Crystal  Symmetry  Case  Functional  Remark  Highest Γ-point phonon frequency [cm-1]  measured
rhombohedral VSrF<sub>6</sub>  R-3m  ε<sub>biax</sub> = -1% in the (11-20) plane  DFT (PBEsol)  without LO-TO splitting  625  -
Pt3Se8  R-3  -  DFT (PBEsol)  without LO-TO splitting  216  -
rhombohedral CuAgF<sub>6</sub>  R-3  ε<sub>biax</sub> = +1.2% in the (11-20) plane  DFT (PBEsol)  without LO-TO splitting  531  -
hexagonal CaCsCO<sub>3</sub>F  P-6m2  at the lattice parameters of CsSrCO<sub>3</sub>F  r2SCAN meta-GGA  without LO-TO splitting  1444  -
tetragonal PdMn<sub>2</sub>Ge  P4/mmm  -  HSE03  without LO-TO splitting  228  -
orthorhombic FeRuO<sub>3</sub>  Amm2  -  r2SCAN meta-GGA  not the ground state; doubtful; without LO-TO splitting  663  -
Co2RuAl3  P4/mmm  -  r2SCAN meta-GGA  without LO-TO splitting  422  -
orthorhombic FeTi<sub>2</sub>Hf  Immm  -  HSE06 hybrid DFT  without LO-TO splitting  268  -
trigonal Sc<sub>2</sub>LaNO<sub>2</sub>  P-3m1  -  r2SCAN meta-GGA  without LO-TO splitting  564  -
rhombohedral Zn<sub>2</sub>RhBa  R3m  -  DFT (PBEsol)  without LO-TO splitting  224  -
Co2NiCdN  P4/mmm  -  PET-OMat-S (machine-learned potential)  without LO-TO splitting  527  -
AsSBr  P21/m  -  MACE-MPA-0+D3(BJ) (machine-learned potential)  without LO-TO splitting  318  -
tetragonal Al<sub>2</sub>VZr  I4/mmm  -  DFT (PBEsol)  without LO-TO splitting  320  -
trigonal barium phosphide (Ba<sub>3</sub>P<sub>2</sub>)  P-3m1  -  DFT (PBEsol)  without LO-TO splitting  197  -
rhombohedral Zn<sub>3</sub>CaO<sub>4</sub>  R3m  -  PET-MAD-S 1.6 (machine-learned potential)  without LO-TO splitting  611  -
BaSnF6  R-3m  -  SevenNet-l3i5 (machine-learned potential)  without LO-TO splitting  540  -
orthorhombic Al<sub>3</sub>NP<sub>2</sub>  C222  -  r2SCAN meta-GGA  without LO-TO splitting  590  -
monoclinic AlBN<sub>2</sub>  Pm  under uniaxial strain of -1% in the [100] direction  DFT-LDA  doubtful: it relaxed to a cell whose proportions differ from the given one's by over 8%; without LO-TO splitting  1161  -
orthorhombic Bi<sub>2</sub>SnPd  Cmmm  -  r2SCAN meta-GGA  without LO-TO splitting  160  -
cubic Mg<sub>3</sub>SiO  Pm-3m  -  r2SCAN meta-GGA  without LO-TO splitting  445  -
CaCd2Ga2N4  Cm  on the lattice of CaMg2Ga2N4  DFT (PBEsol)  without LO-TO splitting  773  -
tetragonal AlCuNb<sub>2</sub>  I4/mmm  -  PET-OMAD-S (machine-learned potential)  doubtful: it relaxed to a cell whose proportions differ from the given one's by over 8%; without LO-TO splitting  347  -
tetragonal ZnPtIrTa  I-4m2  -  HSE06 hybrid DFT  without LO-TO splitting  206  -
monoclinic ordered Hf<sub>2</sub>In<sub>0.5</sub>Ga<sub>0.5</sub>  C2/m  -  r2SCAN meta-GGA  without LO-TO splitting  190  -
orthorhombic MoBiN<sub>3</sub>  Pmc2<sub>1</sub>  at the lattice parameters of YMoN<sub>3</sub>  HSE06 hybrid DFT  without LO-TO splitting  989  -
BaZn2GeSn  I4mm  -  SevenNet-0 (machine-learned potential)  without LO-TO splitting  140  -
MgPb2Zn2Se5  I-4m2  -  r2SCAN meta-GGA  without LO-TO splitting  309  -
triclinic GaInZnTe<sub>2</sub>S<sub>2</sub>  P1  -  DFT (PBEsol)  without LO-TO splitting  318  -
Ir2CuTa  Fm-3m  -  r2SCAN meta-GGA  without LO-TO splitting  195  -
tetragonal Cu<sub>2</sub>RuW  I-4m2  -  HSE12s  without LO-TO splitting  245  -
Zn2SiO4-III  Pnma  -1% biaxial strain in the (010) plane  DFT (PBEsol)  without LO-TO splitting  1000  -
hexagonal Sb<sub>2</sub>Te  P-3m1  under uniaxial strain of -0.8% in the [1-100] direction  r2SCAN+D3(BJ)  without LO-TO splitting  177  Sb2Te (P-3m1): highest zone-centre phonon = 162 cm⁻¹ (film, Raman at room temperature)